Simulation summary

At the PBE+U level, Cs3F9Mn2Ni [No. 166] shows a magnetic moment per atom of 0.13 Bohr magnetons per atom.
According to r2SCAN meta-GGA, Bi2InO6Sc [No. 146] (under +6.75% shear between [0001] and [11-20]) (remark: doubtful) has a directionally averaged hole effective mass (harmonic mean) of 2.932 m0.
According to DFT-LDA, Mo2Re2S5Se3 [Pm] (+0.8% uniaxial strain along [010]) has a density of states within about 0.4 eV of the Fermi energy of 0.439 states/eV per atom.
At the PET-OMat-S (machine-learned potential) level, N2TaV [No. 44] shows a compression modulus of 336 GPa.
At the rSCAN level, AlPO4 [Pnma] shows a me* of 0.47 m0.
According to r²SCAN+D3(BJ)-ATM, B5N8Sc3 [No. 156] has a volume of 10.1 Å³/atom.
According to DFT (PBEsol), MgGeN2 [P3m1] (remark: without LO-TO splitting) has a highest phonon wavenumber at q = 0 (without LO–TO splitting) of 819 cm⁻¹.
At the GFN1-xTB (tight binding) level, B2NP [No. 115] shows a directionally averaged hole effective mass (harmonic mean) of 0.403 m0, a modulus of rigidity (Hill average) of 190.8 GPa, an E_Hill of 450.6 GPa, a single-crystal elastic constant C11 of 512.4 GPa and a single-crystal elastic constant C12 of 48.36 GPa.
At the DFT (PBEsol) level, MgO6Zn5 [No. 156] shows a volume of 11.9 Å³/atom.
At the PBE+U level, Na2O9RbV3 [No. 2] shows an a of 7.072 Å, a unit cell dimension b of 7.304 Å and a c of 10.20 Å.
At the HSE06@PBE level, PbSSeZn [No. 156] (-1.5% axial strain in the [0001] direction) shows a calculated minimum direct band gap of 0.994 eV.
At the DFT-LDA level, InGaSb2 [P3m1] shows an E_form of -0.07 eV atom⁻¹.
At the r2SCAN meta-GGA level, Ge6SSe3Te2 [No. 8] shows a compression modulus of 31 GPa.
At the DFT (PBEsol) level, AlB2GaN4 [No. 38] (+2% axial strain in the [001] direction) shows a me* of 0.48 m0.
According to DFT (PBEsol), CsLiNb2O6 [No. 123] (remark: without LO-TO splitting) has a highest phonon wavenumber at q = 0 (without LO–TO splitting) of 806 cm⁻¹.
At the r2SCAN meta-GGA level, stishovite (silica) [No. 136] shows a calculated Eg of 6.51 eV. In the lab, it shows an optical gap of 8.75 eV (single crystal, 290 K, optical absorption threshold).
At the PET-OMat-S (machine-learned potential) level, RuTl3 [No. 136] shows a single-crystal elastic constant C44 of 41.56 GPa, a Poisson's ratio (Voigt–Reuss–Hill average) of 0.290, a polycrystalline longitudinal sound velocity of 3.049 km/s, a polycrystalline shear wave velocity of 1.659 km/s and a θD from the mean sound velocity of 188.3 K.
At the r2SCAN meta-GGA level, Co2PdPt [No. 47] (nonmagnetic calculation) shows a volume of 12.7 Å³/atom.
At the DFT (PBE) level, Cd3O4Sr [No. 221] shows an E_form of -1.41 eV atom⁻¹.
According to r2SCAN meta-GGA, TaNbCo4 [R-3m] (spins ferromagnetic) has a magnetic moment per atom of 1.04 Bohr magnetons per atom.
According to r2SCAN meta-GGA, MoN2W [No. 9] (-3% biaxial strain in (001), no Poisson relaxation) (remark: doubtful) has a strain energy of 46.45 meV/atom.
According to r2SCAN meta-GGA, Ba4Hf3ZrS12 [P-1] (-3% uniaxial strain along [001]) has a volume of 24.3 Å³/atom.
According to PBE+D3, S2SeSn2Te [No. 156] has a compression modulus of 29 GPa.
According to DFT (PBE), In2N5Sc2Y [No. 160] (+3% (0001) biaxial strain) has a calculated minimum direct band gap of 1.812 eV.